Simulation summary

DFT-r2SCAN predicts that As2 Ge2 S7 (space group P-1, no. 2) has a modulus of rigidity (G) of 8 GPa and a modulus of elasticity in tension of 19 GPa.
DFT-r2SCAN predicts that Ba1 Mg3 O12 Tl1 V3 (space group C2/c, no. 15) has a calculated direct band gap of 2.52 eV.
r2SCAN+rVV10 predicts that the (1 1 0) surface of As1 I1 Zn2 (space group Pna21, no. 33) has a valence band maximum below the vacuum level of 5.6 eV.
r2SCAN+rVV10 gives Cs2 Mg1 Pb1 Te4 (space group Fddd, no. 70) an E_f of -0.8 eV/atom.
DFT-r2SCAN predicts that CeInNSe2 (space group R-3m) has a calculated bandgap energy of 1.1 eV.
phonons alone in r2SCAN, at 300 K gives C3 Ga1 In1 Ti4 Zr1 (space group R3m, no. 160) (spin-orbit: if heavy) a phonon-limited electrical resistivity at 300 K of 16.57 μΩ-cm and an electron mean free path λ at 300 K (r2SCAN, with any SOC correction) of 12.9 nm.
DFT-r2SCAN gives the (201) surface of PtZn4 (space group P213) a surface energy σ of 1.1 J m-2.
DFT-PBEsol predicts that Ge1 H2 Si1 Tb2 (space group Amm2, no. 38) (remark: 4f moments left out) has a net spin moment of 0.0 μB/atom.
r2SCAN with the coupling to phonons predicts that Zr4N3 (space group P4/mmm) has a γ (r2SCAN) of 22.25 mJ/(mol K²).
DFT-r2SCAN gives Cd3 Ge1 Hg1 Te6 (space group Cc, no. 9) (temperature: 300) a c-axis lattice thermal conductivity at 300 K from the Boltzmann transport equation with r2SCAN of 0.43 W/m-K.
DFT-r2SCAN gives Fe8Co7Pd (space group Pm-3m) a theoretical density of 8.52 g/cc, a decomposition energy (negative if stable) of 44 meV per atom, a crystal binding energy relative to isolated atoms of 4.82 eV/atom and a N(EF) of 0.53 per eV per atom.
DFT-r2SCAN predicts that O21 Sr9 W4 (space group R-3c, no. 167) has a calculated bandgap energy of 3.2 eV.
Boltzmann transport at a constant relaxation time (r2SCAN's bands fitted to HSE06's, with spin-orbit coupling) gives cubic inverse perovskite Ca3GeO (temperature: 300, bands: hse06, doping: 20) a S (n-type, 10²⁰ cm⁻³, 300 K, constant τ) of -54 uV/K, a conductivity effective mass at an electron concentration of 10²⁰ cm⁻³ and 300 K of 0.23 m_e, a Fermi surface complexity factor at 300 K for an electron concentration of 10²⁰ cm⁻³ of 2.2, a maximum n-type power factor at 300 K (τ = 10 fs) of 4.7 μW/(cm K²), an n-type PF_max (best axis, 300 K, τ = 10 fs) of 4.7 μW/(cm K²) and an n-type PF_best/PF_worst at 300 K and the optimal doping for the best axis of 1.0.
HSEsol predicts that Al1 Cl9 Hg4 Tl2 (space group P1, no. 1) (remark: without LO-TO splitting) has a maximum zone-center phonon frequency (no LO-TO splitting) of 521 cm-1.
Boltzmann equation in r2SCAN+U predicts that SrMg30NiO32 (space group P4/mmm) has a mean relative phonon linewidth at 300 K (BTE, r2SCAN+U) of 1.05 %.
HSE06, on the structure from r2SCAN, of the electrons alone, at long wavelengths predicts that lithium peroxide (space group P-6, no. 174) has an index of refraction calculated with HSE06 of 1.640 and an optical birefringence from the HSE06 hybrid functional of 0.302.
DFT-r2SCAN gives the (311) surface of ZnCo2S4 (space group Fd-3m) (no spin) (remark: may be polar) a surface energy σ of 1.1 J m-2.
DFT-r2SCAN gives Ba3 O9 Tb4 (space group P21, no. 4) (remark: 4f moments left out) a net spin moment of 0.0 μB/atom.
G0W0 from r2SCAN gives Ca1 O3 Pd1 (space group Cmcm, no. 63) (start: r²SCAN, carriers: electrons) a G₀W₀ conduction-band effective mass in the light-mass direction of 1.30 m_e, a largest principal electron effective mass (G₀W₀) of 2.65 m_e, an assured G0W0 electron DOS effective mass of 4.44 m_e, an electron complexity factor (G0W0) of 5.6 and an assured n-type complexity factor calculated with G0W0 of 5.
DFT-r2SCAN predicts that Al4 Mg1 Rh1 (space group Pmma, no. 51) has a theoretical density of 3.81 g/cc, a decomposition energy (negative if stable) of 17 meV per atom, a crystal binding energy relative to isolated atoms of 4.05 eV/atom and a N(EF) of 0.24 per eV per atom.
Experiment gives Ba5B4O10F2 (C2/c) a volume of 15.02 Å³/atom (diffraction). DFT-r2SCAN predicts that Ba5B4O10F2 (space group C2/c) has a volume of 15 Å³/atom.
r2SCAN+rVV10 predicts that Cd2 Hg1 Mg4 Sb16 Zn1 (space group P1, no. 1) has a calculated bandgap energy of 0.6 eV.
DFT-r2SCAN gives N1 Re3 (space group P-6m2, no. 187) a theoretical density of 19.46 g/cc, a crystal binding energy relative to isolated atoms of 6.96 eV/atom and a N(EF) of 0.418 per eV per atom.
DFT-HSE06 gives ordered Mg0.75Zn0.25O2 (space group R-3, no. 148) a calculated direct band gap of 5.67 eV.